Crystal  Space group  Method  Remark  Result  expt.
BaGd2PtO5  #127  PBE  -  largest site-resolved magnetic moment 6.77 Bohr magnetons; magnetization 0.00 T; energy advantage of parallel spin alignment over the best alternative arrangement -4 meV per magnetic atom  -
CrMoCl6  #43  r2SCAN+U+rVV10  -  largest site-resolved magnetic moment 2.78 Bohr magnetons; magnetization 0.37 T; energy advantage of parallel spin alignment over the best alternative arrangement 4 meV per magnetic atom  -
HfCo3  P-4m2  r2SCAN  -  largest site-resolved magnetic moment 1.85 Bohr magnetons; magnetization 0.88 T; absolute value of the spin polarization at EF 34 %; energy advantage of parallel spin alignment over the best alternative arrangement 39 meV per magnetic atom  HfCo3 (C15, Fd-3m): saturation moment per atom = 0.09 μB
Li3Ag2F10  #35  r2SCAN  -  largest site-resolved magnetic moment 0.38 Bohr magnetons; magnetization 0.00 T; energy advantage of parallel spin alignment over the best alternative arrangement -30 meV per magnetic atom  -
barium monoferrite  #4  r2SCAN+U  -  largest site-resolved magnetic moment 3.69 Bohr magnetons; magnetization 0.00 T; energy advantage of parallel spin alignment over the best alternative arrangement -310 meV per magnetic atom  BaFe2O4 (Cmc21): ordered moment = 4.58 μB (for Fe)
Sr2CuMnO5  #47  r2SCAN+U  -  largest site-resolved magnetic moment 2.60 Bohr magnetons; magnetization 0.00 T; absolute value of the spin polarization at EF 0.0 %; energy advantage of parallel spin alignment over the best alternative arrangement -48 meV per magnetic atom  -
magnesium thiochromite  #227  PBE  -  largest site-resolved magnetic moment 2.72 Bohr magnetons; magnetization 0.53 T; energy advantage of parallel spin alignment over the best alternative arrangement 5 meV per magnetic atom  -
TiCrAs2  #164  r2SCAN  -  largest site-resolved magnetic moment 2.89 Bohr magnetons; magnetization 0.00 T; absolute value of the spin polarization at EF 0.0 %; energy advantage of parallel spin alignment over the best alternative arrangement -35 meV per magnetic atom  -
NaMn2HS2  #107  r2SCAN  -  largest site-resolved magnetic moment 3.63 Bohr magnetons; magnetization 0.00 T; energy advantage of parallel spin alignment over the best alternative arrangement -377 meV per magnetic atom  -
CrSO4  #15  r2SCAN+rVV10  -  largest site-resolved magnetic moment 3.11 Bohr magnetons; magnetization 0.00 T; energy advantage of parallel spin alignment over the best alternative arrangement -7 meV per magnetic atom  -
gadolinium borate  #11  r2SCAN  -  largest site-resolved magnetic moment 6.86 Bohr magnetons; magnetization 0.00 T; energy advantage of parallel spin alignment over the best alternative arrangement 0.0 meV per magnetic atom  GdBO3 (C2/c): saturation moment per atom = 1.32 μB (powder, 2 K, magnetisation saturated in 9 T)
La2TcO4  #139  r2SCAN+rVV10  -  largest site-resolved magnetic moment 1.46 Bohr magnetons; magnetization 0.00 T; energy advantage of parallel spin alignment over the best alternative arrangement -490 meV per magnetic atom  -
Mn2TeO6  P21212  r2SCAN+U  -  largest site-resolved magnetic moment 3.54 Bohr magnetons; magnetization 0.95 T; energy advantage of parallel spin alignment over the best alternative arrangement 17 meV per magnetic atom  -
Sr2NiSeO6  #225  r2SCAN  -  largest site-resolved magnetic moment 1.60 Bohr magnetons; magnetization 0.00 T; energy advantage of parallel spin alignment over the best alternative arrangement -75 meV per magnetic atom  -
LaTi2Ge2  #139  r2SCAN+rVV10  the magnetic order is undecided  largest site-resolved magnetic moment 0.83 Bohr magnetons; magnetization 0.25 T; absolute value of the spin polarization at EF 13 %; energy advantage of parallel spin alignment over the best alternative arrangement 3 meV per magnetic atom  -
KOsCl6  F-43m  r2SCAN+rVV10  -  largest site-resolved magnetic moment 1.63 Bohr magnetons; magnetization 0.00 T; energy advantage of parallel spin alignment over the best alternative arrangement -28 meV per magnetic atom  -
lithium manganese oxide  #74  r2SCAN  -  largest site-resolved magnetic moment 3.23 Bohr magnetons; magnetization 0.00 T; energy advantage of parallel spin alignment over the best alternative arrangement -32 meV per magnetic atom  -
Li2TiBO5  #129  r2SCAN  -  largest site-resolved magnetic moment 0.19 Bohr magnetons; magnetization 0.14 T; absolute value of the spin polarization at EF 99 %; energy advantage of parallel spin alignment over the best alternative arrangement 11 meV per magnetic atom  -
K2Cu3FeS4  C222  r2SCAN  -  largest site-resolved magnetic moment 3.40 Bohr magnetons; magnetization 0.00 T; energy advantage of parallel spin alignment over the best alternative arrangement -34 meV per magnetic atom  K2Cu3FeS4 (tetragonal ThCr2Si2 type, I4/mmm): ordered moment = 3.06 μB (for Fe, 1.7 K, neutron powder diffraction)
KNaNi2F6  #225  r2SCAN+U  -  largest site-resolved magnetic moment 1.73 Bohr magnetons; magnetization 0.00 T; energy advantage of parallel spin alignment over the best alternative arrangement -77 meV per magnetic atom  -
Li2Ni3O6  #12  r2SCAN+U  -  largest site-resolved magnetic moment 1.65 Bohr magnetons; magnetization 0.00 T; energy advantage of parallel spin alignment over the best alternative arrangement -5 meV per magnetic atom  -
NaCu2F6  Imma  r2SCAN  -  largest site-resolved magnetic moment 1.04 Bohr magnetons; magnetization 0.02 T; absolute value of the spin polarization at EF 30 %; energy advantage of parallel spin alignment over the best alternative arrangement -52 meV per magnetic atom  -
Li2FeH7  #42  r2SCAN  -  largest site-resolved magnetic moment 0.82 Bohr magnetons; magnetization 0.00 T; energy advantage of parallel spin alignment over the best alternative arrangement -3 meV per magnetic atom  -
TaFe3Sb2  P-4m2  r2SCAN  -  largest site-resolved magnetic moment 3.07 Bohr magnetons; magnetization 0.00 T; absolute value of the spin polarization at EF 0.0 %; energy advantage of parallel spin alignment over the best alternative arrangement -32.6 meV per magnetic atom  -